Crystal & Space group & Case & lab value & Theory & Remark & Result \\
\hline
AsIn₂Sb & P4/nmm, No. 129 & initialized in the P4/nmm phase & - & DFT-PBEsol & doubtful & density of states within about 0.2 eV of the Fermi level 0.359 states/eV per atom \\
C₂₀H₁₈ & C2, No. 5 & - & a = 12.057, b = 4.742, c = 13.08 Å (single crystal, 130 K, single-crystal X-ray diffraction, on the paper's own axes) & r2SCAN+D3(BJ) & - & lattice constant a 11.90 Å; lattice constant b 4.469 Å; lattice constant c 13.32 Å; density 1.295 g/cm³; mean distance to the nearest neighbour 1.117 Å; β of the conventional cell 110.7 ° \\
Sc2CuAl3 & P3m1 & - & - & hybrid DFT (HSE06) & without LO-TO splitting & highest zone-center phonon 389 cm⁻¹ \\
HgSSeZn & Cm, No. 8 & - & - & Stillinger-Weber (force field) & - & volume 24 Å³ per atom \\
Ti3O & R32 & at 2 GPa & Ti3O (P-31c) at ambient pressure: volume = 13.72 Å³/atom (diffraction) & DFT-PBEsol & - & volume 13 Å³ per atom \\
AsBa₂H & P4/nmm, No. 129 & - & - & vdW-DF3-opt2 & - & elastic Debye temperature 208.8 K \\
Au₄Cs₆KP₄Rb & Cm, No. 8 & - & - & mBEEF & - & electron effective mass 0.39 electron masses \\
Nb₂Ru₅Ta₂ & Immm, No. 71 & - & - & HSE12 & - & density of states within about 0.2 eV of the Fermi level 0.550 states/eV per atom \\
HKP & P1, No. 1 & - & - & DFT (r2SCAN) & - & bulk modulus 13 GPa \\
GaMnRhRu & R3m, No. 160 & at 3 GPa & - & DFT-PBEsol & - & magnetic moment 0.0 μB per atom \\
Al₃In₃P₅Sb & P3m1, No. 156 & biaxial ε_∥ = +1.5%, (101̄0) plane & - & DFT (r2SCAN) & - & lattice constant c 20.54 Å; density 3.920 g/cm³; mean distance to the nearest neighbour 2.480 Å; shortest distance from Al to its first shell of neighbours 2.378 Å; longest distance from Al to its first shell of neighbours 2.680 Å; strain normal to the (10-10) plane -1.067 % \\
BaFeO₆SrY & F4̄3m, No. 216 & - & - & DFT (r2SCAN) & - & largest spin moment on one atom 2.566 μB \\
Ga5PAs3Sb & Imm2 & - & - & GFN1-xTB (tight binding) & - & lowest optical phonon at the zone centre (negative if imaginary) 32.75 cm⁻¹ \\
GeHfMg₂O₆ & R3, No. 146 & [0001] axis strained uniaxially by +3.6% & - & DFT (r2SCAN) & - & electron effective mass 0.47 electron masses \\
SnCu3O4 & Fmm2 & - & - & BEEF-vdW & - & magnetic moment 0.1 μB per atom \\
Mn4GaPb3 & R3 & on the lattice of Mn4GaGe3 & - & DFT (r2SCAN) & - & magnetic moment 1.2 μB per atom \\
S₂TeY₂ & I4/mmm, No. 139 & - & - & PET-OMAD-S (machine-learned potential) & without LO-TO splitting & highest zone-center phonon 331 cm⁻¹ \\
AlBN₂ & P4̄m2, No. 115 & biaxial ε_∥ = -1.5%, (110) plane & - & DFT-PBEsol & - & computed smallest direct gap 2.834 eV \\
SiO2 & P6222 & - & SiO2 (phase not stated): band gap = 9.0 eV (300 K) & HSE06@PBE & - & computed band gap 7.5 eV \\
CdF₆Ir & R3̄, No. 148 & - & - & DFT-PBEsol & without LO-TO splitting & highest zone-center phonon 613 cm⁻¹ \\
C₃MoSiV & P3m1, No. 156 & - & - & DFT-PBEsol & - & density of states within about 0.4 eV of the Fermi level 0.593 states/eV per atom; spin polarisation near the Fermi level 3.70 %; largest spin moment on one atom 0.162 μB \\
La₂O₃ & Pnma, No. 62 & biaxial ε_∥ = +1%, (100) plane & unstrained La2O3 (Ia-3): volume = 18.62 Å³/atom (diffraction) & DFT (r2SCAN) & - & volume 16 Å³ per atom \\
MoO2 & R3m & - & MoO2 (rutile-type): density = 6.47 g/cm³ & r2SCAN+D3(BJ) & - & lattice constant a 2.809 Å; lattice constant c 14.80 Å; density 6.302 g/cm³; mean distance to the nearest neighbour 2.028 Å \\
C₁₂H₁₄Ru & P2₁2₁2₁, No. 19 & at 3 GPa & C12H14Ru (P212121) at ambient pressure: volume = 8.68 Å³/atom (100 K, diffraction) & rVV10 & - & volume 7 Å³ per atom \\